Simulation summary

| Crystal | Space group | Case | Method | Remark | Result | measured |
|---|---|---|---|---|---|---|
| Sr3PtGa3Ge2 | P-62m | (10-10) face, film 12.4 angstroms in thickness | DFT-PBEsol | - | surface energy 0.83 J/m² | - |
| AuInSn | F-43m | (110) surface, 11.7 Å film | DFT-PBEsol | - | work function 4.35 eV | - |
| GaTaO4 (gallium orthotantalate) | I41md | neutral Ta-on-Ga antisite (TaGa), cell size N_atoms = 48 | RS-DDH | - | calculated widest gap near the Fermi level 2.887 eV; calculated gap between filled and empty levels 1.642 eV | undoped GaTaO4 (P2/c): band gap = 4.61 eV (powder, diffuse reflectance) |
| NbMo | Fd-3m | (001) surface, 12.8 Å film | DFT-r2SCAN | - | density of states within about 0.2 eV of the Fermi level 0.967 states/eV per atom | - |
| PtRh2S4 | I41/amd | - | BEEF-vdW | - | density of states within about 0.4 eV of the Fermi level 0.532 states/eV per atom | - |
| TiCoSn | P63/mmc | (11-20) face, film 8.8 angstroms in thickness | DFT-r2SCAN | - | surface energy 1.59 J/m² | - |
| Ta4AlC3 MAX phase | - | Ru atom occupying a Ta lattice site (RuTa) (6-fold site), x_Ru = 12.5% | DFT-PBEsol | - | density of states within about 0.4 eV of the Fermi level 0.361 states/eV per atom | - |
| SrCaRhGa | R3m | - | PET-OMAD-S (machine-learned potential) | - | bulk modulus 36 GPa | - |
| YS2 (yttrium disulfide) | P21/c | - | DFT-PBEsol | without LO-TO splitting | top optical phonon 365 cm⁻¹ | - |
| NaBaSr3Ta3O12 | R-3m | - | B3PW91 | doubtful: it includes the strain energy of another functional's geometry | energy of mixing from NaBa4Ta3O12 and NaSr4Ta3O12 in the Im-3m structure 1.321 meV/atom | - |
| Hf2WTiTe8 | C2/m | - | rev-vdW-DF2 | - | density of states within about 0.4 eV of the Fermi level 0.551 states/eV per atom | - |
| Yb4Ni8Sn3Pb | P4/mmm | - | PET-OMat-S (machine-learned potential) | - | bulk modulus 96 GPa | - |